DFT results

VMn2Tl (Fm-3m) was studied in GGA-PBEsol (remark: doubtful), where its magnetic moment equals 1.0 μB/atom.
monoclinic MgCoO2 (Cm, #8) (+1% (100) biaxial strain, out-of-plane dimension fixed) was studied in GGA-PBE, where its magnetic moment equals 0.0 μB/atom.
Within PBE+U, rhombohedral ScCd3MnO6 (R-3c, #167) is found to have a magnetic moment of 0.4 μB/atom.
Within PBE+U, trigonal K2Ni2Sn2O7 (P-31m, #162) is found to have a magnetic moment of 0.3 μB/atom.
tetragonal Fe6PtPd5 (P4/mmm, #123) (ε_[100] = -2.4%, uniaxial) was studied in DFT-LDA, where its magnetic moment equals 1.6 μB/atom.
Within WC, Co5Cu (P-3m1) (-0.8% biaxial strain in the (0001) plane) is found to have a magnetic moment of 1.3 μB/atom.
Within r²SCAN, cubic Cs2MoNaF6 (Fm-3m, #225) (+2.4% biaxial strain parallel to (111)) is found to have a magnetic moment of 0.3 μB/atom.
SrCaIrO4 (I4mm) was studied in GGA-PBE, where its magnetic moment equals 0.1 μB/atom.
Within r²SCAN, orthorhombic AgGaVO4 (Imma, #74) is found to have a magnetic moment of 0.0 μB/atom.
Within rev-vdW-DF2, CrSe2 (P-3m1) is found to have a magnetic moment of 0.7 μB/atom.
Within PW91, monoclinic CuCrO2 (C2/m, #12) (-0.5% biaxial strain parallel to (001)) is found to have a magnetic moment of 0.0 μB/atom.
Within vdW-DF-cx, cubic perovskite KNiF3 (-1.5% biaxial strain parallel to (001)) is found to have a magnetic moment of 0.0 μB/atom.
orthorhombic PbRuO3Te (Amm2, #38) was studied in GGA-PBEsol, where its magnetic moment equals 0.1 μB/atom.
Within DFT-LDA, orthorhombic Fe3Co (Cmmm, #65) (ε_[001] = +1.5%, uniaxial) is found to have a magnetic moment of 2.0 μB/atom. In experiments on unstrained Fe0.75Co0.25 (alloy, Im-3m), the saturation moment per atom is 2.45 μB (magnetization).
Within r²SCAN, FePtNi6 (P4/mmm) (-4.5% biaxial strain in the (001) plane) is found to have a magnetic moment of 0.9 μB/atom.
orthorhombic FeCoB2 (Pmn21, #31) (+3% (001) biaxial strain, out-of-plane dimension fixed) was studied in GGA-PBE, where its magnetic moment equals 0.3 μB/atom.
monoclinic MnPt3O8 (C2/m, #12) (+1.5% (001) biaxial strain, out-of-plane dimension fixed) was studied in GGA-PBE, where its magnetic moment equals 0.3 μB/atom.
magnetite (Fe3O4) (Fd-3m, #227) (-0.8% biaxial strain parallel to (001)) was studied in GGA-PBEsol, where its magnetic moment equals 0.6 μB/atom. In experiments on unstrained Fe3O4 (magnetite, Fd-3m), the saturation moment per atom is 0.586 μB (0 K).
Within optB88-vdW, bcc Ti is found to have a magnetic moment of 0.0 μB/atom.
Within r²SCAN, orthorhombic FeMoAs2 (Pmn21, #31) (-4.5% biaxial strain parallel to (100)) is found to have a magnetic moment of 0.5 μB/atom.
Within GGA-PBE, rhombohedral Fe2Co4InSi (R-3m, #166) (+3% biaxial strain parallel to (0001)) is found to have a magnetic moment of 1.4 μB/atom.
Within PBE+U, HgFeV3O10 (C2/m) is found to have a magnetic moment of 0.3 μB/atom.
Mg3CdNi4O8 (Pm) (on the lattice of Mg3CdZn4O8) was studied in GGA-PBE, where its magnetic moment equals 0.5 μB/atom.
Within GGA-PBEsol, orthorhombic HfZr2VSe8 (Amm2, #38) is found to have a magnetic moment of 0.1 μB/atom.